compound & space group & system & theory & remark & result & measured \\
\hline
rock-salt lithium chloride(001) & - & 10.1 Å thick layer & revTPSS & - & VBM depth below vacuum 7.13 eV & - \\
Ta$_{3}$CN$_{2}$ & Amm2 & - & PET-OMAD-S (machine-learned potential) & - & heat of formation -0.99 eV atom⁻¹ & - \\
cubic indium(III) nitride & - & - & PBEsol & - & atomic volume 15.6 A^3/atom & InN (P63mc): volume = 15.39 Å³/atom (diffraction) \\
KNaSb2O6 & R3 & - & RPBE & - & conduction-band effective mass 0.45 m_e & - \\
CdI2-type titanium ditelluride & - & 2D sheet, 4-layer stack & PBE+D3(BJ) & - & electronic density of states near the Fermi level (within about 0.2 eV) 0.486 states/eV per atom & - \\
gallium(II) selenide (GaSe) & - & 2D sheet & LDA & - & VBM depth below vacuum 5.84 eV & - \\
In2PSb & R3m & (11-20) surface, 6.6 Å film & PW91 & - & VBM depth below vacuum 4.76 eV & - \\
NbV$_{5}$Ga$_{2}$ & P-4m2 & - & BLYP & - & electronic density of states near the Fermi level (within about 0.4 eV) 1.380 states/eV per atom & - \\
TaNb$_{5}$N$_{6}$ & Cm & Mo replacing Nb (Mo$_{Nb}$) (site 1 of 5), 1 out of 15 & r2SCAN & - & unit cell dimension a 12.30 Å; b-axis lattice constant 2.960 Å; c-axis lattice parameter 7.588 Å; mean dopant–neighbour distance over the 6 closest atoms 2.189 Å; ΔV/V (per-atom volumes) -0.340 % & - \\
MnNiTe$_{2}$(11-20) & R-3m & 5.7 Å thick layer & PBEsol & - & work function φ 4.26 eV & - \\
Pb$_{2}$Cd$_{2}$SSe$_{3}$ & Pm & - & PBE & - & bulk modulus B 53 GPa & - \\
Ge2Sn3 & C2/m & - & revPBE+D3(BJ) & - & electronic density of states near the Fermi level (within about 0.4 eV) 0.072 states/eV per atom & - \\
Ni$_{4}$MnCu$_{3}$ & I4/mmm & Pd replacing Cu (Pd$_{Cu}$) (next to 4 Cu and 8 Ni), doped with 16.7% palladium & PBE & - & total spin magnetic moment of the cell 11.06 μB; largest on-site spin moment 3.495 μB & - \\
rock-salt hafnium mononitride & Fm-3m & - & PBE & - & heat of formation -1.75 eV atom⁻¹ & formation enthalpy = -373.6 kJ/mol (298.15 K) \\
Mg4SiGe3N8 & P1 & - & PBEsol & - & atomic volume 11.5 A^3/atom & - \\
GaAlS$_{3}$(001) & C2/m & 20.6 Å thick layer & LDA & - & E$_{vac}$ − E$_{CBM}$ 5.31 eV & - \\
rock-salt YAs & Fm-3m & - & PBE & - & heat of formation -1.57 eV atom⁻¹ & formation enthalpy = -324 kJ/mol (298 K, thermochemical tables) \\
ordered Hf$_{0.5}$Zr$_{0.5}$Se$_{2}$ & P-3m1 & P replacing Se (P$_{Se}$) (site 4 of 4), 1 out of 24 & PBEsol & doubtful: it includes the strain energy of another functional's geometry & ΔE$_{sub}$ 1.73 eV & - \\
GaBNSb & P3m1 & neutral Ga-on-Sb antisite (Ga$_{Sb}$), 36-atom simulation cell & PBE & - & electronic density of states near the Fermi level (within about 0.4 eV) 0.123 states/eV per atom & - \\
InGaAl2N4 & P3m1 & (11-20) surface, 8.1 Å film & PBEsol & - & average nearest-neighbour interatomic distance 1.893 Å; slab thickness between the outermost nuclei 7.089 Å; shortest interatomic distance d$_{min}$ 1.776 Å & - \\
Ca$_{3}$GaAl$_{2}$Sb(100) & Imm2 & 4.3 Å thick layer & r2SCAN+D3(BJ)-ATM & - & calculated bandgap energy 0.00 eV & - \\
ordered NaBr$_{0.25}$Cl$_{0.75}$ & Pm-3m & - & PET-OMAD-S (machine-learned potential) & - & atomic volume 23.1 A^3/atom & - \\
tungsten disulphide (WS$_{2}$) & - & 2D sheet & revPBE & - & E$_{vac}$ − E$_{CBM}$ 3.67 eV & - \\
TiCrCl$_{6}$ & - & 2D sheet & LDA & - & VBM depth below vacuum 5.39 eV & - \\
CoNiSi$_{4}$ & P4/mmm & - & PET-OMat-S (machine-learned potential) & - & Hill shear modulus 49.83 GPa; Young's modulus E in the Hill approximation 134.7 GPa; ΔH$_{mix}$ relative to NiSi$_{2}$ (Fm-3m) and CoSi$_{2}$ (Fm-3m) -33.46 meV atom⁻¹ & - \\
CoAuSi4 & R-3m & (11-20) surface, 7.8 Å film & WC & doubtful: it includes the strain energy of another functional's geometry & surface formation energy 1.23 J/m² & - \\
ordered GaTe$_{0.5}$Se$_{0.5}$ & P6$_{3}$mc & 2D sheet, 2-layer stack & r2SCAN+D3(BJ) & - & cleavage energy 0.27 J/m² & - \\
ordered Hf$_{0.75}$Zr$_{0.25}$O$_{2}$ & I-42m & - & MACE-MPA-0 (machine-learned potential) & - & heat of formation -3.64 eV atom⁻¹ & - \\
cubic Laves phase CaPt$_{2}$ & - & Zn replacing Pt (Zn$_{Pt}$), 1 out of 16 & r2SCAN & - & electronic density of states near the Fermi level (within about 0.4 eV) 0.524 states/eV per atom & - \\
IrPtSi2 & P21/m & - & SevenNet-l3i5 (machine-learned potential) & - & minimum optical phonon frequency ω$_{min}$ at the Γ point (imaginary modes negative) 22.24 cm-1 & - \\
La3BiAl4O12 & Im-3m & - & HSE06@PBE & - & calculated bandgap energy 5.74 eV & - \\
lanthanum oxyselenide (La$_{2}$O$_{2}$Se) & P-3m1 & (11-20) face, 4.0 Å thick layer & SevenNet-0+D3(BJ) (machine-learned potential) & - & surface formation energy 0.92 J/m² & - \\